{"formula": "monoclinic C7H8N4S", "sg": "P2_1, monoclinic", "case": "-2% (001) biaxial strain", "xc": "r2SCAN+D3(BJ)", "volume [Å³/atom]": 9.7, "experiment": "unstrained C7H8N4S (P21): volume 10.49 Å³/atom (296 K, diffraction)"}